* 3R-MoS2 in R3m, sheet, 3 layers: PBE+rVV10L (remark: doubtful) ionization energy 5.5 eV; vs lab value: MoS2 (2H monolayer, P63/mmc): ionisation energy 6.02 eV (monolayer, UPS)
* Cu3Au-type Cu$_{3}$Pt, Ir$_\text{Pt}$ center, 1/8 substitution: DFT-r2SCAN density of states within about 0.4 eV of the Fermi level 0.448 states/eV per atom
* MgO, (001) surface, 4.2 Å slab: DFT-PBE electron affinity 1.9 eV; vs lab value: MgO (rocksalt, Fm-3m): electron affinity 0.85 eV (300 K)
* TaHfTe$_{4}$ in P2/m, I$_\text{Te}$ center (next to 1 Hf and 2 Ta), 6.25% I doping: rev-vdW-DF2 lattice constant a 6.594 Å, lattice constant b 3.808 Å, lattice constant c 6.814 Å, mean distance from the doped site to its 3 nearest neighbours 2.978 Å, change in volume per atom 1.616 %
* monoclinic ReVSi₄(100) surface in C2/m, film thickness 15.4 Å: DFT-PBE surface energy 2.3 J/m²
* MoW$_{2}$NbSe$_{8}$ in Pmm2: rev-vdW-DF2 lattice constant a 3.342 Å, lattice constant b 12.92 Å, lattice constant c 5.788 Å
* AlIn$_{4}$P$_{3}$Sb$_{2}$ in R3m, (11$\bar{2}$0) surface, 6.4 Å slab: DFT (LDA) ionization energy 5.2 eV
* Si$_{3}$CGe$_{2}$ in P3m1, (11$\bar{2}$0) surface, 3.6 Å slab: PET-OMat-S (machine-learned potential) surface energy 0.5 J/m²
* Sc3AlInN5 in Cm: DFT-PBE electron effective mass 0.51 electron masses
* Cu$_{4}$Ag$_{3}$Ni in Cm: SevenNet-l3i5 (machine-learned potential) volume 14 Å³ per atom
* InSn in C2/m, (010) surface, 10.1 Å slab: DFT-PBEsol surface energy 0.5 J/m²
* Cu2SnS3 in Cc, (010) surface, 17.4 Å film: DFT-PBE surface energy 0.4 J/m²
* L21 AlCo$_{2}$Cr: DFT-PBEsol lattice constant a 5.650 Å, density 7.250 g/cm³, mean distance to the nearest neighbour 2.446 Å, shortest distance between two atoms 2.446 Å; vs lab value: a = 5.727 Å (L2_1, polycrystal, annealed 1100 K, 24 h)
* Al$_{5}$GaN$_{6}$ in Cm, C$_\text{N}$ center (site 2 of 6), 1/18 substitution: DFT (LDA) net spin moment of the cell 1 μB, largest spin moment on one atom 0.539 μB
* zincblende HgTe, (110) surface, 6.9 Å slab: PET-OMat-S (machine-learned potential) surface energy 0.1 J/m²
* hexagonal NiSe, (10$\bar{1}$0) surface, 15.8 Å slab: DFT-r2SCAN mean distance to the nearest neighbour 2.458 Å, distance between the film's outermost nuclei 14.68 Å, shortest distance between two atoms 2.439 Å
* cotunnite-type PbF$_{2}$, (010) surface, 7.7 Å slab: HSE06@PBE ionization energy 7.6 eV
* Sb$_{2}$Se$_{2}$Te in R3m, sheet, 2-layer slab: PBE0@PBE (remark: doubtful) ionization energy 5.7 eV
* AlInCu$_{2}$O$_{4}$ in P$\bar{3}$m1, (10$\bar{1}$0) surface, 8.0 Å slab: PBE+D3(BJ) (remark: doubtful: it includes the strain energy of another functional's geometry) surface energy 0.9 J/m²
* CsKAg2TiTe4 in Pma2: PET-OMat-S+D3(BJ) (machine-learned potential) bulk modulus 23 GPa
* SnPbSSe in R3m, (11$\bar{2}$0) surface, 4.3 Å slab: DFT-PBE mean distance to the nearest neighbour 2.693 Å, distance between the film's outermost nuclei 2.101 Å, shortest distance between two atoms 2.624 Å
* Ti$_{5}$Zr$_{3}$N$_{4}$ in Amm2: DFT-PBEsol density of states within about 0.4 eV of the Fermi level 0.535 states/eV per atom
* MoW$_{2}$Nb in P2/m, Hf$_\text{Nb}$ center, with 25% hafnium and +1% equibiaxial strain parallel to (001) in the ordered crystal's frame: r²SCAN+rVV10 density of states within about 0.4 eV of the Fermi level 0.460 states/eV per atom
* Sc$_{2}$O$_{2}$S in P6$_{3}$/mmc, V$_\text{Sc}^{0}$ center, supercell size: 30 atoms: DFT-PBE largest spin moment on one atom 0.195 μB
* ZnCd$_{2}$MgTe$_{4}$ in I$\bar{4}$: MACE-MPA-0 (machine-learned potential) shear modulus (Hill average) 13.81 GPa, Young's modulus (Hill average) 36.78 GPa, elastic constant C11 47.20 GPa, elastic constant C12 30.87 GPa, elastic constant C13 31.16 GPa, elastic constant C33 46.78 GPa
* AgIrSi$_{2}$ in Pmn2$_{1}$, Si$_\text{i}^{0}$ center, 32-atom cell, chemical potentials of the pure elements: DFT-r2SCAN (remark: doubtful: it includes the strain energy of another functional's geometry) formation energy 1.5 eV
* IrO2 in P42/mnm, (110) surface, 16.0 Å film: DFT-r2SCAN surface energy 1.8 J/m²
* ScInAlGaO6 in R3, neutral Ga vacancy, 40-atom cell, from the pure elements: DFT-PBEsol formation energy 9.3 eV
* Rb2AgBiBr6 in P4/mmm: DFT-PBEsol volume 36 Å³ per atom
* Nb$_{2}$C in P$\bar{3}$m1, (11$\bar{2}$0) surface, 7.8 Å slab: PET-OMat-S (machine-learned potential) surface energy 2.9 J/m²
* TiO$_{2}$(B) in C2/m: DFT-PBE volume 12 Å³ per atom; vs lab value: TiO2 (P42/mnm): volume 10.39 Å³/atom (300 K, diffraction)
* WGeSi in Cmmm, (100) surface, 7.0 Å film: PET-OMAD-S (machine-learned potential) surface energy 1.9 J/m²